With DFT (r2SCAN), we obtain for TaNb6 in I4/mmm (+2.4% biaxial strain in the (001) plane) a volume per atom of 18 A^3/atom.

Calculations on tetragonal CuPdNi₂Mn₂ in P4/mmm, tetragonal with DFT-PBEsol yield a volume per atom of 12 A^3/atom.

Calculations on cubic RhYLiSb in F4̄3m, cubic with HISS yield a volume per atom of 18 A^3/atom.

With DFT-PBEsol, we obtain for monoclinic CoTaScSi₂ in C2/m, monoclinic (at 8 GPa) a volume per atom of 14 A^3/atom.

With Tersoff (force field), we obtain for orthorhombic ordered Ge₀.₄Si₀.₆ in Imma, orthorhombic (-2% biaxial strain in the (010) plane) a volume per atom of 20 A^3/atom.

Calculations on monoclinic NiPdPtCo in P2/m, monoclinic with EAM (force field) yield a volume per atom of 13 A^3/atom.

With HSEsol, we obtain for tetragonal Cu₄Zr₆HfY in I4mm, tetragonal a volume per atom of 19 A^3/atom.

With DFT-PBEsol, we obtain for hexagonal Ni₆HfGe₆ in P6/mmm, hexagonal (+0.75% biaxial strain in the (0001) plane) a volume per atom of 13 A^3/atom.

With MACE-MPA-0 (machine-learned potential), we obtain for Al2PAs in P3m1 a volume per atom of 22 A^3/atom.

Calculations on triclinic ordered Sr₀.₅Ca₀.₅Pb₂O₅ in P1, triclinic with DFT-PBEsol yield a volume per atom of 15 A^3/atom.

With LAK, we obtain for triclinic Sc₂BaTe₄O₁₂ in P1̄, triclinic (-3.6% uniaxial strain along [100]) a volume per atom of 17 A^3/atom.

With MACE-MPA-0 (machine-learned potential), we obtain for LaYAl2O6 in P4/mmm a volume per atom of 11 A^3/atom.

Calculations on monoclinic C₄H₁₂Br₄CuN₂ in C2/c, monoclinic with rVV10 yield a volume per atom of 12 A^3/atom.

Calculations on TiW2NiSi4 in Pm with DFT (r2SCAN) yield a volume per atom of 14 A^3/atom.

With r2SCAN+D3(BJ), we obtain for triclinic C₄H₅NO₄Se in P1̄, triclinic (+0.8% uniaxial strain along [010]) a volume per atom of 10 A^3/atom.

With vdW-DF-cx, we obtain for tetragonal VLaO₄ a volume per atom of 15 A^3/atom. In experiments on VLaO4 (P21/c), the volume is 13.91 Å³/atom (diffraction).

With hybrid DFT (HSE06), we obtain for monoclinic NiPd₅Ge₄ in Pm, monoclinic (-1.5% uniaxial strain along [100]) a volume per atom of 15 A^3/atom.

Calculations on LiYbTe2 in Fd-3m with PET-OMat-S (machine-learned potential) yield a volume per atom of 28 A^3/atom.

With DFT (LDA), we obtain for alpha-CF₄ (at 3 GPa) a volume per atom of 10 A^3/atom. In experiments on CF4 (C2/c) at ambient pressure, the volume is 13.32 Å³/atom (diffraction).

Calculations on NbV4Rh in F-43m (-3% uniaxial strain along [001]) with DFT-PBEsol yield a volume per atom of 14 A^3/atom.

With hybrid DFT (HSE06), we obtain for cubic TiZnF₆ in Fm3̄m, cubic (at 8 GPa) a volume per atom of 14 A^3/atom.

Calculations on tetragonal Ta₅V₃ in P4/mmm, tetragonal (-1% biaxial strain in the (001) plane) with DFT-PBEsol yield a volume per atom of 16 A^3/atom.

With DFT-PBEsol, we obtain for orthorhombic YMg₃Te₄ in Cmmm, orthorhombic a volume per atom of 27 A^3/atom.

Calculations on tetragonal InAgNiMg in P4̄2m, tetragonal with MACE-MPA-0 (machine-learned potential) yield a volume per atom of 17 A^3/atom.